Calculated properties

Compound  Space group  System  Functional  Average volume per atom [Å3/atom]  experimental value
magnesium sulfide  P63mc  -  rSCAN  22.5  MgS (Fm-3m): volume 17.61 Å³/atom (diffraction)
ordered Mg0.25Zn0.75Te  Amm2  (001) biaxial strain, ε = -0.75%  PBE+D3(BJ)  29.4  -
InB4As5  R3m  -  rev-vdW-DF2  16.5  -
ordered Ge0.5Si0.5O2  Cc  (100) biaxial strain, ε = -1%  revTPSS  15.4  -
bcc iron  -  uniaxial strain ∥ [110]: +1.5%  DFT (LDA)  10.5  unstrained Fe (Im-3m): volume 11.64 Å³/atom (10 K, diffraction)
ordered CdS0.8Se0.2  R3m  P = 6 GPa  PET-OMat-S (machine-learned potential)  24.5  -
Sr2NbTiO6  I4/m  -  DFT-PBEsol  12.3  -
MgO  R-3m  +0.5% biaxial strain in the (0001) plane  rigid-ion Morse (force field)  9.7  unstrained MgO (Fm-3m): volume 9.34 Å³/atom (diffraction)